Computed values

- VIBr$_{2}$ (C2/c): r2SCAN+rVV10 formation energy -0.98 eV/atom
- ZnBePN$_{3}$ (Cc): r²SCAN formation energy -0.84 eV/atom
- Ca2GeO4 (Fd-3m): r2SCAN+U formation energy -2.74 eV/atom
- lithium tetrathioantimonate (Pmn2$_{1}$): r2SCANh formation energy -1.02 eV/atom
- lead metatantalate (Cmm2): r²SCAN formation energy -2.72 eV/atom
- AgBa$_{2}$O$_{2}$Cl$_{2}$ (I4/mmm): r²SCAN formation energy -2.24 eV/atom
- Hf$_{3}$Ta$_{2}$Ir$_{3}$ (P6$_{3}$/mcm): r²SCAN formation energy -0.81 eV/atom
- Mg$_{5}$BeSb$_{2}$N$_{2}$ (P4/mmm): r²SCAN formation energy -0.64 eV/atom
- RbSc(CO$_{3}$)$_{2}$ (R$\bar{3}$m), no spin: r²SCAN formation energy -2.26 eV/atom
- LiBiBeO3 (P-1): r²SCAN formation energy -2.03 eV/atom
- CoTeCl (P63/mmc): r2SCAN+rVV10 formation energy -0.47 eV/atom
- Fe2O3 (Cmc21): PBE+U formation energy -1.61 eV/atom; vs expt.: Fe2O3 (haematite, R-3c): formation enthalpy -824.2 kJ/mol (298.15 K)
- EuIr$_{4}$B$_{4}$ (P4$_{2}$/n): GGA-PBE formation energy -0.52 eV/atom
- RbAlTe2 (C2/c): GGA-PBE formation energy -0.81 eV/atom
- Cs2PbHgCl6 (P21/m): r2SCAN+rVV10 formation energy -1.66 eV/atom
- Fr$_{2}$PdBr$_{4}$ (P4/mmm): r2SCAN+rVV10 formation energy -1.32 eV/atom
- Lu$_{4}$O$_{5}$S (C2/c): r²SCAN formation energy -3.56 eV/atom
- CsLiBr2 (P4/nmm): r²SCAN formation energy -1.89 eV/atom
- RbInSn$_{2}$ (P2$_{1}$2$_{1}$2$_{1}$): r²SCAN formation energy -0.25 eV/atom
- NbBi (P4/nmm): GGA-PBE formation energy -0.01 eV/atom
- ScW$_{2}$Re$_{2}$B$_{5}$ (Cmcm): r²SCAN formation energy -0.42 eV/atom
- RbHgAs (P6$_{3}$/mmc): HSEsol formation energy -0.42 eV/atom
- ScWN$_{3}$ (Pnma): r²SCAN formation energy -1.07 eV/atom
- disilver telluride (Pm$\bar{3}$m): GGA-PBE formation energy 0.24 eV/atom; vs expt.: Ag2Te (P21/c): formation enthalpy -37.22 kJ/mol (tabulated standard enthalpy of formation)
- fcc protactinium metal: r²SCAN formation energy 0.03 eV/atom
- BeP2O6 (P6222): r²SCAN formation energy -2.46 eV/atom
- sodium monosulfide (P4$_{2}$/mnm): r²SCAN formation energy -1.17 eV/atom; vs expt.: Na2S (Fm-3m): formation enthalpy -365 kJ/mol (298 K, thermochemical tables)
- GdNi$_{3}$Be$_{2}$ (P6/mmm): r²SCAN formation energy -0.42 eV/atom
- MgRh$_{2}$Ge (I4/mmm): r²SCAN formation energy -0.63 eV/atom
- Rb2KMnF6 (I4/m): r2SCAN+U formation energy -3.00 eV/atom
- KAuSn$_{2}$Sb (I4mm): GGA-PBE formation energy -0.28 eV/atom
- KTiTe$_{2}$ (R3m): r2SCAN+rVV10 formation energy -0.98 eV/atom